DFT results

cadmium cyanamide in R-3m by DFT-LDA => volume 12.6 Å³/atom [expt.: volume 13.10 Å³/atom (diffraction)]
GaBAs2 in P-4m2 by DFT (PBEsol) => formation energy 0.02 eV/atom
Mn2FeCoC4 in I-4, on the lattice of Mn2FeCoN4 by DFT (PBEsol) => density of states within about 0.2 eV of the Fermi level 0.417 states/eV per atom, spin polarisation near the Fermi level -92.25 %, largest spin moment on one atom 0.632 μB
TaO2 in R-3m by DFT-LDA => density of states within about 0.2 eV of the Fermi level 0.799 states/eV per atom
W4Ta3Mo9 in Pm-3m, biaxial ε∥ = +1.6%, (110) plane by EAM (force field) => energy relative to the unstrained cell 10.87 meV/atom, mean in-plane stress, positive in tension 6.569 GPa
Li2MoF6 in P312, -1.5% biaxial strain in the (0001) plane, other dimensions held by DFT (PBEsol) => magnetic moment 0.22 μB/atom
TiHfIn in P4/nmm by DFT (PBEsol) => volume 20.7 Å³/atom
PbLiSeF in P4/nmm by DFT (PBEsol) => volume 18.7 Å³/atom
Sr2TiNbO6 in C2/m by DFT-LDA (remark: doubtful: it includes the strain energy of another functional's geometry) => formation energy -3.44 eV/atom
Pb3ZrTi2O9 in Pm, uniaxially strained by +1.6% along [001] by B3LYP => calculated band gap 3.69 eV
Hf3ZrO8 in I-42m, (001) in-plane biaxial strain of +2%, no out-of-plane cell relaxation by LAK (remark: doubtful) => electron effective mass 0.91 m_e
MnSb4Se7 in C2/m, 120° magnetic spiral by LDA+U (remark: doubtful) => energy relative to the parallel start -0.986 meV per Mn atom
RuAsTe in P21 by DD-RSH-CAM => calculated band gap 1.30 eV
Pb4MgSe3Te2 in R-3m by DFT (PBEsol) (remark: doubtful: the gap is so narrow that the bands may be inverted) => electron effective mass 0.19 m_e
iron trigallide in P42/mnm, uniaxially strained by -0.75% along [100] by HSE06 hybrid DFT => calculated smallest direct gap 1.562 eV, energy relative to the unstrained cell 0.568 meV/atom, uniaxial stress, positive in tension -1.374 GPa
ZnN6 in C2 by r2SCAN0 => calculated band gap 6.13 eV
Y2PdZnO6 in R-3 by WC => calculated band gap 1.63 eV
ZrNbSe2Te2 in P3m1 by DFT-LDA (remark: doubtful: it includes the strain energy of another functional's geometry) => formation energy -0.83 eV/atom
B2PSb in R3m by r2SCAN meta-GGA => volume 14.8 Å³/atom
PuB12 in Fm-3m, +1% uniaxial strain along [001] by DFT (PBEsol) => density 6.047 g/cm³, mean distance to the nearest neighbour 1.782 Å, shortest distance from B to its first shell of neighbours 1.700 Å, longest distance from B to its first shell of neighbours 1.779 Å, mean transverse strain -0.185 % [expt.: unstrained PuB12 (fcc, Fm-3m): density 5.842 g/cm³]
PbGe3O8 in C2/m, uniaxial [010] strain of +1.6%, laterally clamped by r2SCAN meta-GGA => hole mass (harmonic mean over directions) 1.461 m_e, energy relative to the unstrained cell 3.505 meV/atom, uniaxial stress, positive in tension 7.194 GPa
Al2PAs in P-4m2 by r2SCAN meta-GGA => volume 21.6 Å³/atom
TaNb2 in Fd-3m by r2SCAN meta-GGA (remark: doubtful: it includes the strain energy of another functional's geometry) => formation energy 0.15 eV/atom
ScPt2Ge in Cmcm by MACE-MPA-0 (machine-learned potential) => formation energy -0.99 eV/atom
TiRuPt2Si5 in P3m1, uniaxially strained by -0.75% along [0001] by r2SCAN meta-GGA => mean transverse strain 0.273 %
Sr3Sc2O6 in I4/mmm by WC => electron effective mass 1.32 m_e
CaLaFe4Si4 in P4/mmm by SevenNet-0 (machine-learned potential) => elastic constant C44 44.94 GPa, Poisson's ratio (Hill average) 0.317, longitudinal speed of sound in a polycrystal 5.654 km/s, transverse speed of sound in a polycrystal 2.928 km/s, elastic Debye temperature 388.5 K
KCu4As3 in P4/mmm by r2SCAN meta-GGA => density of states within about 0.2 eV of the Fermi level 0.493 states/eV per atom
Cd3SeTe2 in I-4m2 by PET-MAD-S 1.6 (machine-learned potential) => lowest optical phonon at the zone centre (negative if imaginary) 29.42 cm⁻¹
NiTa2Br12 in P-1 by rVV10 (remark: without LO-TO splitting) => highest zone-center phonon 245 cm-1
MgSn3O4 in P4mm, at 2 GPa by TASK => calculated band gap 1.20 eV
Mo2S2SeTe, nanosheet, strained +0.8% along both in-plane axes by DFT-LDA => energy relative to the unstrained cell 1.480 meV/atom, mean in-plane stress, positive in tension 1.168 N/m